DFT results

Calculations on rock-salt YAs (Fm-3m) with DFT (PBE) yield an electronic density of states near the Fermi level (within about 0.2 eV) of 0.114 states/eV per atom, an intraband plasma frequency ωp (isotropic average) of 2.483 eV and a ⟨ρλ⟩ (orientational average) of 57.10 10⁻¹⁶ Ω m².
With DFT (r2SCAN), we obtain for WC-type ZrTe (uniaxial [0001] strain of -2.4%) an electronic density of states near the Fermi level (within about 0.2 eV) of 0.152 states/eV per atom, an avg. Fermi velocity vF of 2.947 10⁵ m/s, a ΔE vs. the undeformed cell of 6.037 meV per atom and a uniaxial stress (tension positive) of -3.401 GPa.
With DFT (LDA), we obtain for WMo2Pt (P4/mmm, #123) an electronic density of states near the Fermi level (within about 0.2 eV) of 0.810 states/eV per atom and an avg. Fermi velocity vF of 6.056 10⁵ m/s.
Calculations on Mo2AlN (P6_3/mmc, #194) (in the unit cell of Ti2AlN) with DFT (PBEsol) yield an electronic density of states near the Fermi level (within about 0.2 eV) of 0.834 states/eV per atom.
With DFT (PBEsol), we obtain for PdTe2 (P-3m1) an electronic density of states near the Fermi level (within about 0.2 eV) of 0.479 states/eV per atom, an avg. Fermi velocity vF of 6.661 10⁵ m/s, an intraband plasma frequency ωp (isotropic average) of 5.695 eV, an unscreened plasma energy in the basal plane of 5.853 eV, a ħω_p,c of 5.364 eV and a ⟨ρλ⟩ (orientational average) of 12.84 10⁻¹⁶ Ω m². In the lab, it shows a plasma energy of 4.5 eV (in the basal plane, 10 K, infrared reflectivity).
With AM05, we obtain for B2 ZnY (Pm-3m, #221) an electronic density of states near the Fermi level (within about 0.2 eV) of 1.156 states/eV per atom, an avg. Fermi velocity vF of 2.895 10⁵ m/s, an intraband plasma frequency ωp (isotropic average) of 4.173 eV and a ⟨ρλ⟩ (orientational average) of 10.03 10⁻¹⁶ Ω m².
Calculations on WV2 (Fd-3m, #227) with PW91 yield an electronic density of states near the Fermi level (within about 0.2 eV) of 0.545 states/eV per atom.
With DFT (PBEsol), we obtain for HfTaCN (P4/mmm, #123) (in the unit cell of TiTaCN) an electronic density of states near the Fermi level (within about 0.2 eV) of 0.269 states/eV per atom, an avg. Fermi velocity vF of 10.04 10⁵ m/s, an intraband plasma frequency ωp (isotropic average) of 8.452 eV, an unscreened plasma energy in the basal plane of 8.272 eV, a ħω_p,c of 8.802 eV and a ⟨ρλ⟩ (orientational average) of 7.007 10⁻¹⁶ Ω m².
Calculations on AlCu (P-6m2, #187) with DFT (PBEsol) yield an electronic density of states near the Fermi level (within about 0.2 eV) of 0.231 states/eV per atom, an avg. Fermi velocity vF of 8.391 10⁵ m/s, an intraband plasma frequency ωp (isotropic average) of 6.215 eV, an unscreened plasma energy in the basal plane of 6.167 eV, a ħω_p,c of 6.309 eV and a ⟨ρλ⟩ (orientational average) of 12.73 10⁻¹⁶ Ω m².
With DFT (PBE), we obtain for Mo (Im-3m, #229) (shear strain of +4.5% between the [001] and [110] directions) an electronic density of states near the Fermi level (within about 0.2 eV) of 0.634 states/eV per atom, an avg. Fermi velocity vF of 7.741 10⁵ m/s, an intraband plasma frequency ωp (isotropic average) of 8.523 eV, a ⟨ρλ⟩ (orientational average) of 6.096 10⁻¹⁶ Ω m² and a shear stress of 4.773 GPa. In experiments on Mo (Im-3m), the product of resistivity and mean free path is 7.7 10⁻¹⁶ Ω m² (film, 295 K, by Fuchs' model, Fuchs-Sondheimer fit of resistivity against thickness). In experiments on unstrained Mo (Im-3m), the plasma energy is 7.46 eV (Drude fit by eye to infrared optical constants).
Calculations on diamond cubic Sn ((001) in-plane biaxial strain of +1%) with PBEsol+D3(BJ) yield an electronic density of states near the Fermi level (within about 0.2 eV) of 0.072 states/eV per atom.
Calculations on bcc V (pressure: 16 GPa) with DFT (PBE) yield an electronic density of states near the Fermi level (within about 0.2 eV) of 1.570 states/eV per atom, an avg. Fermi velocity vF of 4.451 10⁵ m/s, an intraband plasma frequency ωp (isotropic average) of 9.073 eV and a ⟨ρλ⟩ (orientational average) of 3.157 10⁻¹⁶ Ω m². As measured, V (Im-3m) at ambient pressure has a plasma energy of 4.92 eV (from infrared Drude fit, optical).
With LAK, we obtain for Nb (Im-3m, #229) an electronic density of states near the Fermi level (within about 0.2 eV) of 1.494 states/eV per atom, an avg. Fermi velocity vF of 5.552 10⁵ m/s, a Voigt–Reuss–Hill shear modulus of 24.11 GPa, an isotropic Young's modulus in the Voigt–Reuss–Hill (VRH) scheme of 68.83 GPa, a stiffness matrix element C11 of 222.2 GPa and a stiffness matrix element C12 of 126.7 GPa. In the lab, it shows a shear modulus of 36.7 GPa (bcc), a Young's modulus of 103.4 GPa (bcc), a C11 of 247.4 GPa (bcc, single crystal, ultrasonic) and a C12 of 134.5 GPa (bcc, single crystal, 300 K).
With DFT (PBE), we obtain for PdSiGe (I-4m2, #119) (in the unit cell of PdPtGe) an electronic density of states near the Fermi level (within about 0.2 eV) of 0.421 states/eV per atom and an avg. Fermi velocity vF of 6.167 10⁵ m/s.
With revTPSS, we obtain for WTiCSi (Pmm2, #25) an electronic density of states near the Fermi level (within about 0.2 eV) of 0.723 states/eV per atom and an avg. Fermi velocity vF of 2.643 10⁵ m/s.
Calculations on TiAl2 (P-3m1, #164) with DFT (r2SCAN) yield an electronic density of states near the Fermi level (within about 0.2 eV) of 0.878 states/eV per atom, an avg. Fermi velocity vF of 3.982 10⁵ m/s, an intraband plasma frequency ωp (isotropic average) of 5.362 eV, an unscreened plasma energy in the basal plane of 5.780 eV, a ħω_p,c of 4.409 eV and a ⟨ρλ⟩ (orientational average) of 7.985 10⁻¹⁶ Ω m².
With DFT (LDA), we obtain for Pt (Fm-3m, #225) (uniaxial [110] strain of +3%) an electronic density of states near the Fermi level (within about 0.2 eV) of 1.676 states/eV per atom, an avg. Fermi velocity vF of 4.511 10⁵ m/s, an intraband plasma frequency ωp (isotropic average) of 9.097 eV, a ⟨ρλ⟩ (orientational average) of 3.514 10⁻¹⁶ Ω m², a ΔE vs. the undeformed cell of 5.944 meV per atom and a uniaxial stress (tension positive) of 3.615 GPa. In experiments on unstrained Pt (Fm-3m), the plasma energy is 5.1 eV.
With DFT (LDA), we obtain for NbRu2Ti (Fm-3m) (remark: doubtful) an electronic density of states near the Fermi level (within about 0.2 eV) of 0.921 states/eV per atom.
With r2SCAN+rVV10, we obtain for δ-TiH2 (Fm-3m) an electronic density of states near the Fermi level (within about 0.2 eV) of 0.543 states/eV per atom and an avg. Fermi velocity vF of 1.997 10⁵ m/s.
Calculations on W (Im-3m, #229) with DFT (PBEsol) yield an electronic density of states near the Fermi level (within about 0.2 eV) of 0.456 states/eV per atom, an avg. Fermi velocity vF of 8.199 10⁵ m/s, an intraband plasma frequency ωp (isotropic average) of 7.771 eV and a ⟨ρλ⟩ (orientational average) of 7.949 10⁻¹⁶ Ω m². Experiment gives it a plasma energy of 7 eV (infrared surface-wave interferometry). Experiment gives W (Im-3m) a product of resistivity and mean free path of 10.1 10⁻¹⁶ Ω m² (film, by Fuchs' model, Fuchs-Sondheimer fit of resistivity against thickness).
Calculations on fcc Rh with DFT (PBEsol) yield an electronic density of states near the Fermi level (within about 0.2 eV) of 1.271 states/eV per atom, an avg. Fermi velocity vF of 6.199 10⁵ m/s, a Voigt–Reuss–Hill shear modulus of 175.1 GPa, an isotropic Young's modulus in the Voigt–Reuss–Hill (VRH) scheme of 439.0 GPa, a stiffness matrix element C11 of 471.3 GPa and a stiffness matrix element C12 of 210.0 GPa. As measured, it has a shear modulus of 153 GPa, a Young's modulus of 380 GPa (fcc, 298 K, annealed), a C11 of 412.6 GPa (single crystal, 300 K) and a C12 of 194 GPa (single crystal).
With DFT (r2SCAN), we obtain for Hf (Fm-3m, #225) an electronic density of states near the Fermi level (within about 0.2 eV) of 1.344 states/eV per atom, an avg. Fermi velocity vF of 4.634 10⁵ m/s, an intraband plasma frequency ωp (isotropic average) of 6.101 eV and a ⟨ρλ⟩ (orientational average) of 6.772 10⁻¹⁶ Ω m².
With rev-vdW-DF2, we obtain for rock-salt TiC (Fm-3m, #225) ((001) in-plane biaxial strain of +1.2%) an electronic density of states near the Fermi level (within about 0.2 eV) of 0.152 states/eV per atom, an avg. Fermi velocity vF of 5.577 10⁵ m/s, an intraband plasma frequency ωp (isotropic average) of 3.480 eV, an unscreened plasma energy in the basal plane of 3.503 eV, a ħω_p,c of 3.433 eV and a ⟨ρλ⟩ (orientational average) of 24.87 10⁻¹⁶ Ω m².
Calculations on Hf2CuAl (P4/mmm, #123) (in the unit cell of Ti2CuAl) with DFT (PBEsol) yield an electronic density of states near the Fermi level (within about 0.2 eV) of 0.458 states/eV per atom, an avg. Fermi velocity vF of 4.690 10⁵ m/s, a Voigt–Reuss–Hill shear modulus of 94.38 GPa, an isotropic Young's modulus in the Voigt–Reuss–Hill (VRH) scheme of 247.4 GPa, a stiffness matrix element C11 of 319.5 GPa and a stiffness matrix element C12 of 145.2 GPa.
With DFT (LDA), we obtain for Ti2ScN (P6_3/mmc, #194) an electronic density of states near the Fermi level (within about 0.2 eV) of 1.117 states/eV per atom.
With DFT (PBEsol), we obtain for Zr3Al (Pm-3m) (at 4 GPa) an electronic density of states near the Fermi level (within about 0.2 eV) of 0.691 states/eV per atom, an avg. Fermi velocity vF of 3.601 10⁵ m/s, an intraband plasma frequency ωp (isotropic average) of 3.938 eV and a ⟨ρλ⟩ (orientational average) of 14.07 10⁻¹⁶ Ω m².
Calculations on AuNi2Si (Fm-3m, #225) with WC yield an electronic density of states near the Fermi level (within about 0.2 eV) of 0.526 states/eV per atom and an avg. Fermi velocity vF of 6.356 10⁵ m/s.
Calculations on full-Heusler LiRhGa2 with DFT (PBEsol) yield an electronic density of states near the Fermi level (within about 0.2 eV) of 0.372 states/eV per atom, an avg. Fermi velocity vF of 8.392 10⁵ m/s, a Voigt–Reuss–Hill shear modulus of 42.49 GPa, an isotropic Young's modulus in the Voigt–Reuss–Hill (VRH) scheme of 114.4 GPa, a stiffness matrix element C11 of 141.8 GPa and a stiffness matrix element C12 of 114.6 GPa.
With DFT (PBEsol), we obtain for CaPd2P2 (I4/mmm) (on the lattice of SrPd2P2) an electronic density of states near the Fermi level (within about 0.2 eV) of 0.374 states/eV per atom.
Calculations on Nb3CN2 (I4/mmm, #139) with optB88-vdW yield an electronic density of states near the Fermi level (within about 0.2 eV) of 0.449 states/eV per atom.
Calculations on PdAuGaSb (P3m1) with DFT (PBE) yield an electronic density of states near the Fermi level (within about 0.2 eV) of 0.354 states/eV per atom and an avg. Fermi velocity vF of 8.067 10⁵ m/s.
With WC, we obtain for TiPt2Al (P4mm, #99) an electronic density of states near the Fermi level (within about 0.2 eV) of 0.527 states/eV per atom and an avg. Fermi velocity vF of 3.051 10⁵ m/s.